[PBEsol] Rb2AuCuSe2 (No. 12), under uniaxial strain of +2% in the [100] direction: cell volume per atom = 33.8 Å3/atom
[MACE-MPA-0 (machine-learned potential)] TaAu2 (No. 139): cell volume per atom = 17.4 Å3/atom
[r²SCAN] Nb2VRh (No. 40): cell volume per atom = 15.9 Å3/atom
[HSEsol] Cu3Sn (I4/mmm): cell volume per atom = 13.9 Å3/atom; vs expt.: Cu3Sn (Cmcm): volume 14.28 Å³/atom (293 K, diffraction)
[optB88-vdW] delafossite AgInO2 (R-3m): cell volume per atom = 15.1 Å3/atom; vs expt.: volume 14.63 Å³/atom (diffraction)
[rVV10] AcF2I (No. 164), under uniaxial strain of -2.4% in the [1-100] direction: cell volume per atom = 24.2 Å3/atom
[r²SCAN] ZnAlPTe (R3m): cell volume per atom = 24.1 Å3/atom
[MACE-MPA-0 (machine-learned potential)] Sr2CdPAs (P21/m): cell volume per atom = 29.0 Å3/atom
[WC] LaPt2Si2 (I4/mmm): cell volume per atom = 18.1 Å3/atom
[r²SCAN] Ta2HfC2Si (No. 107): cell volume per atom = 14.5 Å3/atom
[PBEsol] SrYAl4 (F-43m), -0.5% biaxial strain in the (110) plane: cell volume per atom = 21.0 Å3/atom
[HSE06] HfV2B6 (No. 191): cell volume per atom = 8.4 Å3/atom